Q: What does r2SCAN give for W2MoSi5C8 [R3m]?
A: The a-axis lattice constant is 3.098 Å, the lattice constant c is 65.33 Å, the density ρ is 6.424 g/cm³ and the average nearest-neighbour interatomic distance is 1.917 Å.

Task: estimate the PBEsol result for lead tin sulfide (PbSn4S5) [R-3m] (under uniaxial strain of -1.2% in the [0001] direction).
Answer: a-axis lattice constant 4.100 Å, lattice constant c 49.41 Å, density ρ 5.835 g/cm³, average nearest-neighbour interatomic distance 2.875 Å, minimum first-shell coordination distance d_min of Sn 2.865 Å and largest Sn–ligand distance in the first coordination shell 2.874 Å
Experiment gives unstrained PbSn4S5 (montesite) a density of 5.66 g/cm³ (natural, massive; species status uncertain).

Task: estimate the HSE06 result for cesium aluminum sulfide (CsAlS2) [C2/c] (under uniaxial strain of -0.75% in the [010] direction).
Answer: a-axis lattice constant 7.663 Å, cell length b 12.35 Å, lattice constant c 5.793 Å, density ρ 2.926 g/cm³, average nearest-neighbour interatomic distance 2.613 Å and minimum first-shell coordination distance d_min of Cs 3.694 Å

Q: What does PBEsol give for Fe5Ir [Amm2] (remark: doubtful)?
A: The a-axis lattice constant is 3.960 Å, the cell length b is 2.515 Å, the lattice constant c is 12.98 Å, the density ρ is 12.11 g/cm³, the average nearest-neighbour interatomic distance is 2.429 Å and the minimum first-shell coordination distance d_min of Fe is 2.407 Å.

Task: estimate the r2SCAN result for TiMo2SiN2 [P4mm].
Answer: a-axis lattice constant 2.850 Å, lattice constant c 8.919 Å, density ρ 6.782 g/cm³ and average nearest-neighbour interatomic distance 2.221 Å

Q: What does r2SCAN give for vanadium silicide (V7Si) [I4/mmm]?
A: The a-axis lattice constant is 4.218 Å, the lattice constant c is 11.83 Å, the density ρ is 6.071 g/cm³ and the average nearest-neighbour interatomic distance is 2.558 Å.

Q: What does PBEsol give for the Fe-Pd-Mn compound Fe2PdMn6 [C2/m] (ε_biax = -0.8% in the (001) plane) (remark: not the ground state; doubtful)?
A: The a-axis lattice constant is 7.850 Å, the cell length b is 3.463 Å, the lattice constant c is 7.598 Å, the density ρ is 9.291 g/cm³, the average nearest-neighbour interatomic distance is 2.406 Å and the minimum first-shell coordination distance d_min of Mn is 2.377 Å.

Task: estimate the r2SCAN result for zirconium titanium vanadium nitride (ZrTiVN3) [P3m1].
Answer: a-axis lattice constant 3.068 Å, lattice constant c 7.419 Å, density ρ 6.371 g/cm³, average nearest-neighbour interatomic distance 2.136 Å, minimum first-shell coordination distance d_min of Zr 2.229 Å and largest Zr–ligand distance in the first coordination shell 2.252 Å

Task: estimate the PBEsol result for sodium gold oxide (NaAuO2) [Cmcm].
Answer: a-axis lattice constant 3.599 Å, cell length b 11.22 Å, lattice constant c 5.887 Å, density ρ 7.037 g/cm³, average nearest-neighbour interatomic distance 2.096 Å and minimum first-shell coordination distance d_min of Au 2.001 Å

Task: estimate the PBEsol result for Ba6Re2N6O [R-3] (ε_biax = -0.8% in the (0001) plane).
Answer: a-axis lattice constant 7.986 Å, lattice constant c 17.20 Å, density ρ 6.796 g/cm³, average nearest-neighbour interatomic distance 2.216 Å, minimum first-shell coordination distance d_min of N 1.808 Å and largest N–ligand distance in the first coordination shell 1.808 Å

Q: What does r2SCAN give for gold vanadium sulfide (AuVS2) [R-3m]?
A: The a-axis lattice constant is 3.237 Å, the lattice constant c is 22.57 Å, the density ρ is 7.588 g/cm³, the average nearest-neighbour interatomic distance is 2.341 Å, the minimum first-shell coordination distance d_min of V is 2.349 Å and the largest V–ligand distance in the first coordination shell is 2.349 Å.

Q: What does r2SCAN+D3(BJ) give for tantalum selenide (TaSe2) [Fmm2] (ε_biax = -1% in the (010) plane)?
A: The a-axis lattice constant is 3.423 Å, the cell length b is 13.07 Å, the lattice constant c is 5.895 Å, the density ρ is 8.539 g/cm³, the average nearest-neighbour interatomic distance is 2.581 Å and the minimum first-shell coordination distance d_min of Se is 2.581 Å.
In the lab, unstrained TaSe2 (2H, P63/mmc) shows a density of 8.669 g/cm³.

Q: What does r2SCAN give for GaSnBi2 [Fm-3m]?
A: The a-axis lattice constant is 7.599 Å, the density ρ is 9.178 g/cm³ and the average nearest-neighbour interatomic distance is 3.291 Å.

Task: estimate the r2SCAN result for the Ta-Ir compound Ta2Ir [I4/mmm] (under uniaxial strain of +2% in the [001] direction).
Answer: a-axis lattice constant 2.867 Å, lattice constant c 12.35 Å, density ρ 18.12 g/cm³, average nearest-neighbour interatomic distance 2.798 Å, minimum first-shell coordination distance d_min of Ir 2.798 Å and largest Ir–ligand distance in the first coordination shell 2.867 Å

Q: What does r2SCAN give for Sc2AsSb [P63/mmc]?
A: The a-axis lattice constant is 4.001 Å, the lattice constant c is 13.34 Å, the density ρ is 5.147 g/cm³, the average nearest-neighbour interatomic distance is 2.806 Å and the min. NN distance for Sc is 2.760 Å.

Q: What does PBEsol give for the Co-Ni-Al compound Co2NiAl5 [R-3m] (3 GPa)?
A: The a-axis lattice constant is 2.685 Å, the lattice constant c is 50.81 Å, the density ρ is 4.893 g/cm³, the average nearest-neighbour interatomic distance is 2.526 Å, the minimum first-shell coordination distance d_min of Co is 2.424 Å and the largest Co–ligand distance in the first coordination shell is 2.685 Å.

Task: estimate the HSE06+D3 result for C18H24N2O4 [P-1] (remark: doubtful: two programs disagree under rVV10).
Answer: a-axis lattice constant 5.079 Å
Experiment gives it a = 5.226, b = 6.893, c = 12.162 Å (single crystal, 93 K, single-crystal X-ray diffraction, on the paper's own axes).

Task: estimate the r2SCAN result for the Mg-La-Ni compound MgLaNi [C2/m] (2 GPa).
Answer: a-axis lattice constant 11.94 Å, cell length b 4.506 Å, lattice constant c 5.083 Å, density ρ 5.500 g/cm³ and average nearest-neighbour interatomic distance 2.626 Å

Q: What does HSE06 give for PbCdSTe [R3m] (0.5 GPa)?
A: The a-axis lattice constant is 4.241 Å, the lattice constant c is 41.39 Å, the density ρ is 7.409 g/cm³, the average nearest-neighbour interatomic distance is 2.940 Å, the minimum first-shell coordination distance d_min of Cd is 2.802 Å and the largest Cd–ligand distance in the first coordination shell is 3.035 Å.

Q: What does PBEsol give for Co8InSiAl6 [Fmmm] (ISPIN = 1)?
A: The a-axis lattice constant is 5.831 Å, the cell length b is 8.001 Å, the lattice constant c is 15.89 Å, the density ρ is 6.957 g/cm³ and the average nearest-neighbour interatomic distance is 2.436 Å.

Q: What does r2SCAN give for nickel carbide (Ni3C) [P6322]?
A: The a-axis lattice constant is 4.541 Å, the lattice constant c is 4.279 Å, the density ρ is 8.174 g/cm³, the average nearest-neighbour interatomic distance is 1.872 Å, the minimum first-shell coordination distance d_min of C is 1.872 Å and the largest C–ligand distance in the first coordination shell is 1.872 Å.
In the lab, Ni3C (R-3c) shows a density of 7.96 g/cm³ (pycnometer).

Task: estimate the HSE06+D3 result for C6H8B2Te4 [P-1] (at 0.5 GPa).
Answer: a-axis lattice constant 4.515 Å, cell length b 6.898 Å, lattice constant c 10.97 Å, density ρ 3.108 g/cm³, average nearest-neighbour interatomic distance 1.394 Å and minimum first-shell coordination distance d_min of Te 1.660 Å

Q: What does r2SCAN give for tantalum tin selenide (Ta2SnSe4) [Imm2] (ε_biax = +1.2% in the (100) plane)?
A: The a-axis lattice constant is 3.443 Å, the cell length b is 16.20 Å, the lattice constant c is 6.141 Å, the density ρ is 7.724 g/cm³, the average nearest-neighbour interatomic distance is 2.637 Å and the minimum first-shell coordination distance d_min of Sn is 2.864 Å.

Task: estimate the HSE06+D3 result for C10H8 [P21/c] (at 1.5 GPa).
Answer: a-axis lattice constant 7.570 Å, cell length b 5.762 Å, lattice constant c 7.761 Å, density ρ 1.374 g/cm³, average nearest-neighbour interatomic distance 1.118 Å and minimum first-shell coordination distance d_min of H 1.081 Å
When C10H8 (P21/c) is measured, a = 5.708, b = 9.068, c = 14.421 Å (single crystal, 173 K, single-crystal X-ray diffraction, on the paper's own axes).